SiTe3 in P4/mmm | GGA-PBEsol | E_form 0.19 eV atom⁻¹
Ta₂TiScO₈ in P2, no. 3 | SevenNet-l3i5 (machine-learned potential) | Voigt–Reuss–Hill shear modulus 66.38 GPa | E_VRH 176.6 GPa | Poisson's ratio (Voigt–Reuss–Hill average) 0.330 | longitudinal wave velocity of the polycrystalline aggregate 6.172 km s⁻¹ | speed of sound (shear waves, polycrystal) 3.108 km s⁻¹ | elastic Debye temperature θ_D 456.6 K
Al₂PtRh₂IrMn₂ in P4̄m2, no. 115, P4̄m2-type order, 100% pairs of dissimilar atoms | r²SCAN | density of states N(E) averaged over approximately E_F ± 0.4 eV 0.237 states/eV per atom | spin polarisation near the Fermi level 54.79 % | maximum local spin moment 3.917 μ_B
ordered Mg₀.₅Zn₀.₅Se₀.₇₅Te₀.₂₅ in C2, no. 5 | PET-OMAD-S (machine-learned potential) | Voigt–Reuss–Hill shear modulus 18.22 GPa | E_VRH 48.68 GPa | Poisson's ratio (Voigt–Reuss–Hill average) 0.336 | longitudinal wave velocity of the polycrystalline aggregate 4.098 km s⁻¹ | speed of sound (shear waves, polycrystal) 2.037 km s⁻¹ | elastic Debye temperature θ_D 230.6 K
Pt7Al in Fm-3m | SG4 | density of states N(E) averaged over approximately E_F ± 0.2 eV 1.163 states/eV per atom
CaO | rev-vdW-DF2 | Voigt–Reuss–Hill shear modulus 79.07 GPa | E_VRH 191.4 GPa | C11 218.5 GPa | C12 56.04 GPa | C44 77.67 GPa; vs measured: shear modulus = 80.59 GPa (300 K), Young's modulus = 200 GPa (ceramic), C11 = 226 GPa, C12 = 57.81 GPa (rock salt, 298 K, sound velocities), C44 = 81 GPa (single crystal, single-crystal ultrasonics)
ordered SnS₁.₅Se₀.₅ in C2/m, no. 12 | r2SCAN+D3(BJ) | relative energy E_rel (reference: Cm ordering) -2.863 meV/atom
PdBa₂S in Fd3̄m, no. 227 | LDA (remark: doubtful: it includes the strain energy of another functional's geometry) | relative energy E_rel (reference: R3̄m ordering) 1.145 meV/atom
BiSbSe₃ in P2₁/m, no. 11 | HSE12s | calculated E_gap 0.88 eV
Al₇Ni₃Pt₂Ir₂ in P4/mmm, no. 123 | r2SCAN+rVV10 | mean atomic volume 12.9 Å³/atom
Pb3CdSe2Te2 in R-3m, on the lattice of Pb3ZnSe2Te2 | HSE06 | calculated minimum direct energy gap 1.188 eV
Cu₂MgI₄ in I4̄2m, no. 121 | r²SCAN | K_0 22 GPa
InSbSe₃ in P3m1, no. 156 | TASK | reciprocal of the direction-averaged inverse hole effective mass 0.636 m_0
Al₆BAs₇ in R3m, no. 160 | GFN1-xTB (tight binding) | mean atomic volume 20.5 Å³/atom
Al₄CO₄ in Cmc2₁, no. 36, shear strain of +4.5% between the [010] and [100] directions | LDA | conduction-band effective mass 0.39 m_0
Mn₂ScGe₄ in I4/mmm, no. 139 | PBEsol+DMFT | maximum dynamically screened moment of a d shell in the paramagnetic state 3.006 μ_B | maximum equal-time d-shell moment 3.284 μ_B